DFT results

Compound, Space group, Case, Method, Volume [Å³ per atom], measured
rhombohedral Mo6SnS8, "R-3, #148", +1.6% uniaxial deformation along [0001], GFN1-xTB (tight binding), 18.9, unstrained Mo6SnS8 (R-3): volume = 18.43 Å³/atom (diffraction)